{"compound": "Ti4GaGe7", "space_group": "C2", "method": "HSE06", "density of states within about 0.4 eV of the Fermi level [states/eV per atom]": 0.212}
{"compound": "tetragonal Bi3Pd12Pt", "space_group": "P4/mmm, tetragonal", "system": "neutral Pt-on-Bi antisite (PtBi) (site 2 of 2), 32-atom host supercell, chemical potentials taken from the elemental phases", "method": "r²SCAN+SOC", "remark": "doubtful: it includes the strain energy of another functional's geometry", "formation energy [eV]": 0.73}
{"compound": "YAg2In", "space_group": "Fm-3m", "method": "PBEsol", "lattice constant a [Å]": 6.872, "density [g/cm³]": 8.585, "mean distance to the nearest neighbour [Å]": 2.976, "mean distance from Y to its 8 nearest neighbours [Å]": 2.976, "lab value": "a = 6.914 Å (diffraction)"}
{"compound": "tetragonal GaNi2La2", "space_group": "P4/mbm, tetragonal", "system": "Co substitutional on Ni (CoNi), substitution level 1/12", "method": "SevenNet-l3i5 (machine-learned potential)", "substitution energy [eV]": 0.62}
{"compound": "rhombohedral AuPdPt2Mg4", "space_group": "R-3m, rhombohedral", "system": "Ag substitutional on Pt (AgPt), substitution level 1/8", "method": "r²SCAN-L", "density of states within about 0.4 eV of the Fermi level [states/eV per atom]": 0.329}
{"compound": "monoclinic AlInPSb", "space_group": "Cm, monoclinic", "system": "neutral vacant P site (VP) (site 2 of 4), 32 atoms/cell", "method": "PBEsol", "remark": "doubtful", "net spin moment of the cell [μB]": 0.444, "largest spin moment on one atom [μB]": 0.076}
{"compound": "hexagonal VNbNa2S4", "space_group": "P-6m2, hexagonal", "system": "Mo substitutional on vanadium (Mo_V), substitution level 1/4", "method": "r2SCAN", "lattice constant a [Å]": 3.381, "lattice constant c [Å]": 14.00, "mean distance from the doped site to its 6 nearest neighbours [Å]": 2.448, "change in volume per atom [%]": 0.947}
{"compound": "hexagonal AlCoY3S7", "space_group": "P63, hexagonal", "system": "neutral Al-on-Y antisite (AlY), 24 atoms/cell", "method": "PBEsol+SOC", "net spin moment of the cell [μB]": 2.004, "largest spin moment on one atom [μB]": 1.156, "largest orbital moment on one atom, in size [μB]": 0.080}
{"compound": "triclinic RbHSeO4", "space_group": "P1, triclinic", "system": "neutral vacant O site (VO) (site 3 of 12), 42 atoms/cell", "method": "HSE06", "largest shift of a host atom [Å]": 1.215}
{"compound": "monoclinic Al5Ag7Y", "space_group": "C2, monoclinic", "system": "neutral Al-on-Ag antisite (AlAg) (next to 5 Ag, 5 Al and 2 Y), 26 atoms/cell", "method": "r2SCAN", "density of states within about 0.4 eV of the Fermi level [states/eV per atom]": 0.263}
{"compound": "Sr2SnS3", "space_group": "C2/c", "system": "(001) surface, 4.0 Å film", "method": "HSE06", "calculated band gap [eV]": 1.56}
{"compound": "rhombohedral CdK2Cs2P2", "space_group": "R-3m, rhombohedral", "system": "neutral K-on-Cs antisite (KCs), 49 atoms/cell", "method": "HSE06", "mean outward shift of the defect site's first shell of neighbours [Å]": -0.053, "largest shift of a host atom [Å]": 0.104}
{"compound": "tetragonal Cu2MoTi3", "space_group": "P4/mmm, tetragonal", "method": "HSEsol", "volume [Å³/atom]": 14.5}
{"compound": "orthorhombic SrBaGe2", "space_group": "Pmc21, orthorhombic", "system": "(010)-oriented surface, 6.3 Å slab", "method": "v2-sregTM", "density of states within about 0.2 eV of the Fermi level [states/eV per atom]": 0.419}
{"compound": "tetragonal Mg2Ba3", "space_group": "P4/mmm, tetragonal", "system": "(101)-oriented surface, 4.2 Å slab", "method": "LDA", "remark": "doubtful", "work function [eV]": 1.27}
{"compound": "tetragonal GaCd2AgSe4", "space_group": "I-42m, tetragonal", "system": "Ge substitutional on Ga (GeGa), substitution level 1/5", "method": "PET-OMat-S+D3(BJ) (machine-learned potential)", "substitution energy [eV]": 1.35}
{"compound": "hexagonal Rh3W", "space_group": "P63/mmc, hexagonal", "system": "(10-10)-oriented surface, 4.7 Å slab", "method": "HSE06", "work function [eV]": 5.05}
{"compound": "CaInClBr2", "space_group": "Cmcm", "system": "(100) surface, 8.5 Å film", "method": "HSE06", "electron affinity [eV]": 2.56}
{"compound": "tetragonal Ir2Zr2La", "space_group": "I4/mmm, tetragonal", "system": "neutral La-on-Zr antisite (LaZr), 25 atoms/cell", "method": "r²SCAN-L", "density of states within about 0.4 eV of the Fermi level [states/eV per atom]": 0.785}
{"compound": "BaCa2Sn", "space_group": "Cmcm", "method": "HSE03+SOC", "density of states within about 0.2 eV of the Fermi level [states/eV per atom]": 0.280}
{"compound": "CrIr3", "space_group": "Pm-3m", "system": "Pt substituting for Cr, 25% Pt", "method": "r2SCAN", "density of states within about 0.4 eV of the Fermi level [states/eV per atom]": 0.795, "spin polarisation near the Fermi level [%]": 16.81, "net spin moment of the cell [μB]": 3.716, "largest spin moment on one atom [μB]": 2.451}
{"compound": "trigonal Sn3HfS7Te", "space_group": "P3m1, trigonal", "system": "In substitutional on Hf (InHf), substitution level 1/4", "method": "optB86b-vdW", "density of states within about 0.4 eV of the Fermi level [states/eV per atom]": 0.234}
{"compound": "tetragonal Nb2Ti2SrO6", "space_group": "P4/mmm, tetragonal", "system": "neutral vacant Nb site (VNb), 33 atoms/cell", "method": "r2SCAN", "mean outward shift of the defect site's first shell of neighbours [Å]": 0.096, "largest shift of a host atom [Å]": 0.274}
{"compound": "tetragonal SnAuMg2", "space_group": "P4/mmm, tetragonal", "method": "PBEsol", "formation energy [eV/atom]": -0.39}
{"compound": "cubic MnK2H6", "space_group": "Fm-3m, cubic", "method": "DD-r²SCANH", "net magnetic moment [μB/atom]": 0.33}
{"compound": "orthorhombic InZn2Mg5", "space_group": "Fmmm, orthorhombic", "system": "Sn substitutional on In (SnIn), substitution level 1/4", "method": "r2SCAN", "lattice constant c [Å]": 13.15, "mean distance from the doped site to its 10 nearest neighbours [Å]": 3.058, "change in volume per atom [%]": 0.273}
{"compound": "Ga3InSe4", "system": "isolated sheet", "method": "HSE06", "remark": "doubtful", "electron affinity [eV]": 3.79}
{"compound": "rhombohedral Cd3MgTe3Se", "space_group": "R3m, rhombohedral", "method": "PBEsol", "longitudinal speed of sound in a polycrystal [km/s]": 3.383, "transverse speed of sound in a polycrystal [km/s]": 1.615, "elastic Debye temperature [K]": 169.8}
{"compound": "Mo2GaC MAX phase", "space_group": "P63/mmc", "system": "(10-10) surface, 13.1 Å film", "method": "LDA", "calculated band gap [eV]": 0.00, "lab value": "bulk Mo2GaC (MAX phase, P63/mmc): band gap = 0 eV (a metal, no gap)"}
{"compound": "tetragonal CuMnV10Si4", "space_group": "I-42m, tetragonal", "method": "PET-OMat-S (machine-learned potential)", "bulk modulus [GPa]": 180}
{"compound": "ZrNiSi2", "space_group": "Cmcm", "system": "(001) surface, 9.6 Å film", "method": "HSE06", "calculated band gap [eV]": 0.00}
{"compound": "tetragonal VHoO4", "space_group": "I41/amd, tetragonal", "system": "(110)-oriented surface, 7.5 Å slab", "method": "r2SCAN", "electron affinity [eV]": 4.91}